DFT results

Cs2Ag8Te3Se3 (Pmm2)
functional: r²SCAN
remark: doubtful: it includes the strain energy of another functional's geometry
formation energy per atom: -0.4 eV atom⁻¹

Cu₅NiSn₂ (Amm2, no. 38), -2% biaxial strain in the (010) plane
functional: r²SCAN
remark: doubtful
strain energy E_s: 5.028 meV/atom

SnGe (C2/m), +1.5% biaxial strain in the (010) plane
functional: GGA-PBEsol
longest Sn bond length in the first coordination shell: 3.425 angstrom
out-of-plane strain ε_⊥ for the (010) orientation: -0.730 %

HfS₂, freestanding sheet
functional: GGA-PBEsol
electron affinity χ: 5.2 eV

GeO₄Si (P-42₁m, no. 113)
functional: RPBE
calculated E_gap: 3.1 eV

chalcopyrite-type Sb₂SnZn, +1.6% uniaxial strain along [001]
functional: GGA-PBEsol
strain energy E_s: 1.097 meV/atom
stress along the uniaxial loading direction (positive for tension): 0.750 GPa

Al₄As₃B₄N₄P (P-6m2, no. 187), +1.5% biaxial strain in the (0001) plane
functional: r2SCAN+D3(BJ)-ATM
lowest zone-centre optic mode frequency (negative when imaginary): 53.76 cm^-1

NbO₆PbSr₂ (P4/mmm, no. 123)
functional: GGA-PBE
lowest zone-centre optic mode frequency (negative when imaginary): -206.4 cm^-1

CaGa₄O₇ (C2/c, no. 15), -3% uniaxial strain along [001]
functional: PET-MAD-S 1.6 (machine-learned potential)
V/N: 13 Å3/atom
observed: unstrained CaGa4O7 (C2/c): volume = 13.36 Å³/atom (diffraction)

CaCd₂Mg₂Se₆Zn (Cm, no. 8)
functional: r2SCAN+D3(BJ)-ATM
formation energy per atom: -1.2 eV atom⁻¹

Sn3SiC2 (P3m1), at 8 GPa
functional: rVV10
V/N: 18 Å3/atom

CuPt-ordered GaInSb₂ (R3m, no. 160), +1% uniaxial strain along [0001]
functional: PET-OMAD-S (machine-learned potential)
strain energy E_s: 0.785 meV/atom
stress along the uniaxial loading direction (positive for tension): 0.769 GPa

S₅Sc₂Sn₂, freestanding sheet, on the lattice of Sc2Ge2S5
functional: LDA
density of electronic states g(E) within roughly 0.2 eV on either side of the Fermi level: 0.135 states/eV per atom

cubic O₃SrZr
functional: GGA-PBE
remark: doubtful: it includes the strain energy of another functional's geometry
formation energy per atom: -3.2 eV atom⁻¹
observed: O3SrZr (Pnma): formation enthalpy = -1767.3 kJ/mol (298 K)

Hf₂S₃Te₃, freestanding sheet
functional: GGA-PBEsol
calculated E_gap: 0.0 eV

Mo₂SeTe₃ (P3m1, no. 156), +1% biaxial strain in the (0001) plane
functional: rev-vdW-DF2
strain energy E_s: 2.297 meV/atom
average of the two in-plane principal stresses (tension taken as positive): 1.543 GPa